Simulation summary

trigonal CuInNi (P3m1, trigonal)
functional: PW91
near-Fermi-level density of states (DOS, window half-width ≈ 0.4 eV): 0.685 states/eV per atom

MnNi3Al2Zn2 (P4mm), 2 + 2 superlattice
functional: PBE
remark: doubtful: it includes the strain energy of another functional's geometry
formation energy from the elements: -0.35 eV atom⁻¹

monoclinic CdHg2MgTe4 (Pm, monoclinic), 1/1 superlattice
functional: SevenNet-0+D3(BJ) (machine-learned potential)
formation energy from the elements: -0.34 eV atom⁻¹

hexagonal HfN4TiZr2 (P-6m2, hexagonal), 2/2 superlattice
functional: PBE
theoretical density: 8.448 g/cm^3
⟨dNN⟩: 2.239 Å
a: 3.127 Å
cell length c: 21.57 Å
avg. distance from Hf to its 6 NNs: 2.258 Å
avg. distance from Ti to its 6 NNs: 2.202 Å

TaNbCTe (Imm2)
functional: PBE
a: 3.198 Å
b: 3.322 Å
cell length c: 12.49 Å
theoretical density: 10.35 g/cm^3
⟨dNN⟩: 2.446 Å
avg. distance from Te to its 6 NNs: 2.835 Å

AlGaPAs (Pmm2), 3 + 3 superlattice
functional: GLLB-SC
electron band mass: 0.32 mₑ

NbSe2, nanosheet
functional: LDA
near-Fermi-level density of states (DOS, window half-width ≈ 0.2 eV): 0.868 states/eV per atom

hexagonal S2W (P63/mmc, hexagonal)
functional: optB88-vdW
calculated E_gap: 1.02 eV
measured: band gap = 1.35 eV (2H)

hexagonal Fe4Sb2SeTe (P-6m2, hexagonal), 1/1 superlattice
functional: LDA
magnetic moment per atom: 0.63 μB per atom

Cr2S2Se, nanosheet, bilayer, parallel stacking, S over Cr
functional: PBE+D3(BJ)
near-Fermi-level density of states (DOS, window half-width ≈ 0.2 eV): 0.684 states/eV per atom
spin polarization around the Fermi energy: 12.78 %
largest atomic spin magnetic moment: 2.282 μB

tetragonal BrNTh (P4/nmm, tetragonal)
functional: r2SCAN
a: 4.071 Å
theoretical density: 8.019 g/cm^3
⟨dNN⟩: 2.676 Å
avg. distance from Br to its 18 NNs: 3.717 Å
measured: a = 4.11, c = 7.468 Å (PbFCl type)

S2SiTa2, nanosheet, two monolayers stacked with a 180° twist, sulfur above sulfur
functional: rev-vdW-DF2
near-Fermi-level density of states (DOS, window half-width ≈ 0.2 eV): 0.353 states/eV per atom

Nb2S3Te (P3m1)
functional: rev-vdW-DF2
theoretical density: 5.407 g/cm^3
⟨dNN⟩: 2.531 Å
a: 3.407 Å
cell length c: 12.52 Å
avg. distance from Nb to its 6 NNs: 2.563 Å

hexagonal AgAuBa2Bi2 (P-6m2, hexagonal), 1/1 superlattice
functional: PET-OMAD-S (machine-learned potential)
formation energy from the elements: -0.71 eV atom⁻¹

MnP-type GePd
functional: rSCAN
near-Fermi-level density of states (DOS, window half-width ≈ 0.4 eV): 0.261 states/eV per atom

GaS, nanosheet, bilayer, parallel stacking, S over Ga
functional: rev-vdW-DF2
binding energy per unit area between the two layers: 0.255 J m⁻²